Calculated properties

formula	space group	system	theory	remark	result	measured
trigonal Zr₂VC₃	No. 164	-	mBEEF	-	near-Fermi-level density of states (DOS, window half-width ≈ 0.2 eV) 0.377 states/eV per atom	-
hexagonal La₂Cu₂I	No. 187	using the La₂Ni₂I cell parameters	GGA-PBEsol	-	near-Fermi-level density of states (DOS, window half-width ≈ 0.2 eV) 0.786 states/eV per atom; direction-averaged ω_p 2.876 eV; ω_p (basal plane) 3.247 eV; ρ_0λ averaged over transport directions 20.19 10⁻¹⁶ Ω m²; basal-plane resistivity scaling figure of merit (ρ_0λ) 16.08 10⁻¹⁶ Ω m²	-
L12 TiCo₃	-	-0.75% (001) biaxial strain	WC	-	near-Fermi-level density of states (DOS, window half-width ≈ 0.2 eV) 1.125 states/eV per atom; average electron speed at the Fermi level 2.395 10⁵ m/s; spin polarization near the Fermi level -76.38 %; maximum site-projected spin moment 1.139 μB	-
tetragonal HfSnSe	No. 129	-	DFT-LDA	doubtful	near-Fermi-level density of states (DOS, window half-width ≈ 0.2 eV) 0.265 states/eV per atom	-
CrSi2-type TaGe₂	-	-	vdW-DF3-opt2	-	near-Fermi-level density of states (DOS, window half-width ≈ 0.2 eV) 0.376 states/eV per atom	-
rhombohedral CaCu₄P₂	No. 166	using the CaCu₄As₂ cell parameters	GGA-PBEsol	-	near-Fermi-level density of states (DOS, window half-width ≈ 0.2 eV) 0.188 states/eV per atom	-
tetragonal In₂Ga₃As₄Bi	No. 119	-	r²SCAN	-	near-Fermi-level density of states (DOS, window half-width ≈ 0.2 eV) 0.062 states/eV per atom	-
epsilon-Ti₂N	No. 136	-	LDA (VWN)	-	near-Fermi-level density of states (DOS, window half-width ≈ 0.2 eV) 0.495 states/eV per atom	-
orthorhombic MoCo	No. 51	-	HSE	-	near-Fermi-level density of states (DOS, window half-width ≈ 0.2 eV) 0.637 states/eV per atom; average electron speed at the Fermi level 5.361 10⁵ m/s	-
tetragonal TiNbZn₂	No. 123	-	HSE	-	near-Fermi-level density of states (DOS, window half-width ≈ 0.2 eV) 0.472 states/eV per atom; average electron speed at the Fermi level 5.473 10⁵ m/s	-
tetragonal NiAu₄Ag	No. 123	-	r²SCAN	-	near-Fermi-level density of states (DOS, window half-width ≈ 0.2 eV) 0.443 states/eV per atom	-
tetragonal DyRh₂PtB	No. 123	-	PBEsol+SOC	-	near-Fermi-level density of states (DOS, window half-width ≈ 0.2 eV) 1.747 states/eV per atom; maximum site-projected spin moment 4.680 μB; maximum absolute local orbital moment 3.107 μB	-
orthorhombic Rh₂Sn₃Si	No. 42	-	rev-vdW-DF2	-	near-Fermi-level density of states (DOS, window half-width ≈ 0.2 eV) 0.391 states/eV per atom	-
tetragonal HfFeNiSi₂	No. 119	-	r²SCAN	-	near-Fermi-level density of states (DOS, window half-width ≈ 0.2 eV) 0.477 states/eV per atom	-
rhombohedral LaZnPN	No. 160	-	r²SCAN	-	near-Fermi-level density of states (DOS, window half-width ≈ 0.2 eV) 0.966 states/eV per atom; average electron speed at the Fermi level 2.339 10⁵ m/s; direction-averaged ω_p 3.299 eV; ω_p (basal plane) 3.460 eV; unscreened plasma frequency along c 2.952 eV; ρ_0λ averaged over transport directions 14.08 10⁻¹⁶ Ω m²	-
rhombohedral Pd₃Cu₂	No. 166	P = 8 GPa	HISS	-	near-Fermi-level density of states (DOS, window half-width ≈ 0.2 eV) 0.412 states/eV per atom	-
hexagonal TiO₃	No. 194	-	SCAN	-	near-Fermi-level density of states (DOS, window half-width ≈ 0.2 eV) 0.154 states/eV per atom	-
AuSn	P21/m	-	AM05	-	near-Fermi-level density of states (DOS, window half-width ≈ 0.2 eV) 0.410 states/eV per atom; average electron speed at the Fermi level 10.14 10⁵ m/s	-
monoclinic Ta₂Ti₂CN₃	No. 6	-	r²SCAN	-	near-Fermi-level density of states (DOS, window half-width ≈ 0.2 eV) 0.365 states/eV per atom; spin polarization near the Fermi level 24.99 %; maximum site-projected spin moment 0.562 μB	-
trigonal BaLaAu₂Sn₂	No. 164	-	HSE	-	near-Fermi-level density of states (DOS, window half-width ≈ 0.2 eV) 0.333 states/eV per atom	-
orthorhombic Nb₄PdAg	No. 65	using the Zr₄PdAg cell parameters	r²SCAN+SOC	-	near-Fermi-level density of states (DOS, window half-width ≈ 0.2 eV) 1.766 states/eV per atom	-
2H-TaSe₂	No. 194	+2.25% [11̄00]/[0001] shear strain	r²SCAN+D3(BJ)	-	near-Fermi-level density of states (DOS, window half-width ≈ 0.2 eV) 0.781 states/eV per atom; strain energy per atom 0.318 meV/atom; shear stress σ_s 0.200 GPa	-
L10 NiPt	No. 123	-	v2-sregTM	-	near-Fermi-level density of states (DOS, window half-width ≈ 0.2 eV) 1.078 states/eV per atom; average electron speed at the Fermi level 3.992 10⁵ m/s; spin polarization near the Fermi level -55.87 %; maximum site-projected spin moment 0.819 μB	Ni0.5Pt0.5 (alloy, Fm-3m): ordered moment 0.28 μB (for Ni, magnetic diffuse neutron scattering)
trigonal YbMn₂Sb₂	No. 164	-	WC	-	near-Fermi-level density of states (DOS, window half-width ≈ 0.2 eV) 0.985 states/eV per atom; maximum site-projected spin moment 3.583 μB	ordered moment 3.6 μB (for Mn, give or take 0.1, by neutron diffraction)
tetragonal TaPd₆Sn	No. 123	-	r²SCAN	-	near-Fermi-level density of states (DOS, window half-width ≈ 0.2 eV) 0.442 states/eV per atom	-
tetragonal TiVCo₂Bi₂	No. 115	-	MS0	doubtful	near-Fermi-level density of states (DOS, window half-width ≈ 0.2 eV) 0.361 states/eV per atom; spin polarization near the Fermi level 97.81 %; maximum site-projected spin moment 1.896 μB	-
orthorhombic In₄NSb₃	No. 25	-	MS1	-	near-Fermi-level density of states (DOS, window half-width ≈ 0.2 eV) 0.119 states/eV per atom	-
Hf2VMoGa2	P-4m2	-	HSE	-	near-Fermi-level density of states (DOS, window half-width ≈ 0.2 eV) 0.461 states/eV per atom	-
tetragonal LaTi₂Zn	No. 99	-	GGA-PBEsol	-	near-Fermi-level density of states (DOS, window half-width ≈ 0.2 eV) 1.149 states/eV per atom; average electron speed at the Fermi level 2.894 10⁵ m/s; Voigt–Reuss–Hill shear modulus 37.82 GPa; polycrystalline Young's modulus (Hill) 97.31 GPa; c11 122.3 GPa; c12 30.41 GPa	-
orthorhombic TiAuZnSi	No. 47	-	SG4	-	near-Fermi-level density of states (DOS, window half-width ≈ 0.2 eV) 0.394 states/eV per atom; average electron speed at the Fermi level 5.131 10⁵ m/s	-
tetragonal V₈Au	No. 139	-	TM	-	near-Fermi-level density of states (DOS, window half-width ≈ 0.2 eV) 1.011 states/eV per atom	-
orthorhombic NbZrTa₂Si₂	No. 42	-	vdW-DF-cx	-	near-Fermi-level density of states (DOS, window half-width ≈ 0.2 eV) 0.628 states/eV per atom	-